First-principles data

When rhombohedral ordered Hg0.8Zn0.2Se0.4Te0.6 (R3m) is calculated with GAM (remark: without LO-TO splitting), the maximum zone-center phonon frequency (no LO-TO splitting) is 157 cm-1.

We ran HISS on rhombohedral Cr3VS6 (R-3) (remark: not the ground state) and found that its volume is 17.7 Å^3/atom.

We ran PBEsol+SOC on orthorhombic ordered MoSi0.5Ge0.5 (Amm2) (remark: doubtful) and found that its Fermi-surface average of vF is 3.282 10⁵ m/s.

We ran PBEsol+DMFT on hexagonal Zn3Rh2Y (P6/mmm) and found that its largest screened d-shell local moment in the paramagnetic phase is 0.044 μ_B, its maximum equal-time d-shell moment is 1.065 μ_B and its quasiparticle mass enhancement is 1.055.

We ran r2SCAN+rVV10 on tetragonal GeAs (I4mm) and found that its electronic density of states near the Fermi level (within about 0.2 eV) is 0.225 states/eV per atom, its Fermi-surface average of vF is 14.64 10⁵ m/s, its direction-averaged Drude plasma frequency is 8.005 eV, its in-plane Drude plasma frequency is 9.582 eV, its c-axis Drude plasma frequency is 2.933 eV and its orientationally averaged ρλ figure of merit is 11.74 10⁻¹⁶ Ω m².

We ran PET-OMAD-S (machine-learned potential) on rhombohedral ZnS (R3m) (+3% (0001) biaxial strain) and found that its strain energy is 15.89 meV/atom and its average in-plane stress (tensile positive) is 4.270 GPa.

We ran DFT-PBEsol on orthorhombic Al2GaB2As5 (Imm2) (remark: doubtful: the gap is so narrow that the bands may be inverted) and found that its hole effective mass mh* harmonically averaged over directions is 0.227 m₀.

We ran GFN1-xTB (tight binding) on Ga6N5As (P31m) and found that its volume is 14.3 Å^3/atom.

When Sc6AlN7 (Immm) (+0.8% biaxial strain in the (001) plane) is calculated with DFT (r2SCAN), the lowest zone-center optical phonon frequency (negative if imaginary) is -142.2 cm-1.

We ran DFT (r2SCAN) on trigonal Al3AgTi2 (P3m1) and found that its heat of formation is -0.10 eV atom⁻¹.

We ran hybrid DFT (HSE06) on BaAg2Cl8 (I422) (remark: doubtful: it includes the strain energy of another functional's geometry) and found that its heat of formation is -0.89 eV atom⁻¹.

When roquesite (InCuS2) is calculated with PET-OMat-S (machine-learned potential), the max. Γ phonon freq. (computed cell) is 301.4 cm-1.

We ran DFT-PBEsol on trigonal ordered In0.5Ga0.25Al0.25Sb (P3m1) and found that its Debye temperature ΘD from the average sound velocity is 221.6 K.

When cubic SnMn (P213) is calculated with DFT-PBEsol, the volume is 16.4 Å^3/atom.

When monoclinic Au5V (P2/m) (-0.75% (001) biaxial strain) is calculated with hybrid DFT (HSE06), the electronic density of states near the Fermi level (within about 0.4 eV) is 0.287 states/eV per atom, the highest spin magnetic moment among all atomic sites is 2.676 μ_B, the strain energy is 0.804 meV/atom and the average in-plane stress (tensile positive) is -0.918 GPa.

Experimentally, VRbCl3 (P63/mmc) has an ordered moment of 2.31 μB (for V, extrapolated to 0 K, by neutron scattering). When hexagonal VRbCl3 (P63/mmc) is calculated with PBE0 (remark: not the ground state), the highest spin magnetic moment among all atomic sites is 2.638 μ_B.

We ran SCAN+rVV10 on trigonal PbBa2S3 (P-3m1) and found that its volume is 30.4 Å^3/atom.

We ran PET-OMat-S (machine-learned potential) on cubic Al2Li (Fm-3m) (remark: without LO-TO splitting) and found that its maximum zone-center phonon frequency (no LO-TO splitting) is 450 cm-1.

When RuRhPt2Al4 (P4mm) is calculated with r2SCAN+SOC, the volume is 13.8 Å^3/atom.

When tetragonal Hg3AuPt2 (P4/mmm) (under an applied pressure of 3 GPa) is calculated with HISS (remark: without LO-TO splitting), the maximum zone-center phonon frequency (no LO-TO splitting) is 151 cm-1.

When tetragonal Cs2GeCl5I (I4mm) (biaxially strained by +1.5% in the (110) plane, cell otherwise fixed) is calculated with hybrid DFT (HSE06), the computed energy gap is 2.26 eV.

We ran DFT (r2SCAN) on tetragonal Ga2Te5 (I4/m) (+2.4% (001) biaxial strain) and found that its lattice strain Δd/d0 of the (001) planes is -0.686 %.

We ran hybrid DFT (HSE06) on monoclinic AlGa2B3N2P4 (Cm) and found that its volume is 13.1 Å^3/atom.

When cubic PbTi3B (Pm-3m) is calculated with PET-OMat-S (machine-learned potential), the bulk modulus B0 is 126 GPa.

We ran DFT-PBEsol on tetragonal IrV2Ti2 (I4/mmm) and found that its bulk modulus B0 is 197 GPa.

When hexagonal LiScO2 (P63/mmc) is calculated with MS0, the computed energy gap is 4.41 eV.

We ran DFT (r2SCAN) on monoclinic SnSr2O4 (P21/m) and found that its lowest zone-center optical phonon frequency (negative if imaginary) is -60.79 cm-1, its mean clamped-ion dielectric constant is 3.201 and its orientationally averaged refractive index in the long-wavelength limit is 1.789.

We ran DFT (r2SCAN) on monoclinic CdN6 (C2) (remark: without LO-TO splitting) and found that its maximum zone-center phonon frequency (no LO-TO splitting) is 2185 cm-1.

We ran DFT-PBEsol on CeCuOTe (P4/nmm) and found that its lowest zone-center optical phonon frequency (negative if imaginary) is 47.53 cm-1.

We ran DFT (r2SCAN) on Cd2Hg2S3Te (Pc) and found that its hole effective mass mh* harmonically averaged over directions is 0.215 m₀, its max. Γ phonon freq. (computed cell) is 278.1 cm-1 and its mixing energy relative to Hg4S3Te and Cd4S3Te in the Pmn21 structure is 3.487 meV/atom.

We ran DFT (r2SCAN) on monoclinic Ca2N2F (C2/c) (fixed Ba2N2F cell) and found that its electronic density of states near the Fermi level (within about 0.2 eV) is 0.362 states/eV per atom.

In experiments on unstrained MgCaPO4F (isokite, C2/c), the refractive index is 1.594 (at 589 nm, monoclinic). We ran r2SCAN+D4 on isokite (MgCaPO4F) (+2.25% [100]/[010] shear strain) and found that its mean clamped-ion dielectric constant is 2.623 and its orientationally averaged refractive index in the long-wavelength limit is 1.619.